Ni3S2 (space group R32) was studied in PBEsol, where its cell volume per atom equals 12.8 Å³ per atom. Measurements on it find a volume of 13.50 Å³/atom (diffraction).

ZrSc3N4 (space group Pm-3m, cubic) was studied in PBE, where its cell volume per atom equals 11.6 Å³ per atom.